Simulation summary

| formula | symmetry | case | functional | result | expt. |
|---|---|---|---|---|---|
| Bi₂MgO₄(001) slab | C2/m | - | r2SCAN | specific surface energy 0.25 J m-2 | - |
| Sc₂CoIn | Fm-3m | - | r2SCAN | calculated band-gap energy 0.00 eV | - |
| Fe₃Mo₅N₈ | C2/m | - | r2SCAN | crystallographic density Dx 8.04 g/cm3; signed distance to the hull of all other phases (positive above) 27 meV per atom; energy of cohesion 5.46 eV/atom; density of states at the Fermi level 0.20 per eV per atom | - |
| ScZrCoSi2 | C2/m | - | r2SCAN | hyperbolic bandwidth 0.00 eV; CIELAB chroma 5; lightness in CIE L*a*b* colour space 75; red–green coordinate a* -1; CIELAB b* 4; smallest principal value of ħω_p 1.89 eV | - |
| ScNi₂Si₂(112) slab | I4/mmm | NM calculation | r2SCAN | work function φ 4.61 eV | - |
| Zr3N | P6322 | (11-22) surface | r2SCAN | work function φ 3.13 eV | - |
| pyrite-type RhSe₂ | - | - | r2SCAN | superconducting gap variation across the Fermi surface (r2SCAN, SOC-corrected where applicable) 77 %; r2SCAN London penetration depth λL in the clean limit, including any SOC correction 67 nm; coherence length ξ of the defect-free superconductor from r2SCAN, with any correction for spin-orbit interaction 27 nm; λ × mean-squared phonon energy from r2SCAN (SOC correction included, if any) 264 meV²; electron-phonon-coupling-weighted log-average phonon energy 14.1 meV | - |
| ZrNbTc | P4/nmm | spin-orbit: if heavy | r2SCAN | ρ(300 K) for 8 nm × 8 nm wire (r2SCAN, SOC-corrected where applicable) 31.0 uOhm cm | - |
| orthorhombic BaNb₂O₆ | C222₁ | - | r2SCAN | enthalpy of formation -3.11 eV/atom | - |
| NaSmS₂ | R-3m | - | HSEsol | crystallographic density Dx 4.26 g/cm3; signed distance to the hull of all other phases (positive above) -88 meV per atom | - |
| Gd₄SiS₃ | R-3m | - | r2SCAN | crystallographic density Dx 6.79 g/cm3; signed distance to the hull of all other phases (positive above) 63 meV per atom; energy of cohesion 5.60 eV/atom; density of states at the Fermi level 0.29 per eV per atom | - |
| ilmenite-type NaNbO₃ | - | - | HSE06 | calculated lowest direct bandgap 5.60 eV; bandgap calculated with spin–orbit coupling (SOC) 5.60 eV | NaNbO3 (Pbcm): smallest direct gap = 4.45 eV (295 K, spectroscopic ellipsometry); NaNbO3 (orthorhombic perovskite, Pbcm): band gap = 3.45 eV |
| Li2Sn2Se3 | C2/m | - | r2SCAN+rVV10 | crystallographic density Dx 4.86 g/cm3; signed distance to the hull of all other phases (positive above) 54 meV per atom; energy of cohesion 3.44 eV/atom | - |
| Hg₃SbI₂Cl | Pm | - | r2SCAN+rVV10 | V/N 34.7 A^3/atom | - |
| ZnInON | Pmc2₁ | - | r2SCAN | net spin moment 0.00 Bohr magnetons per atom | - |
| ordered Cd₀.₈Zn₀.₂S | Cmc2₁ | - | r2SCAN | net spin moment 0.00 Bohr magnetons per atom | - |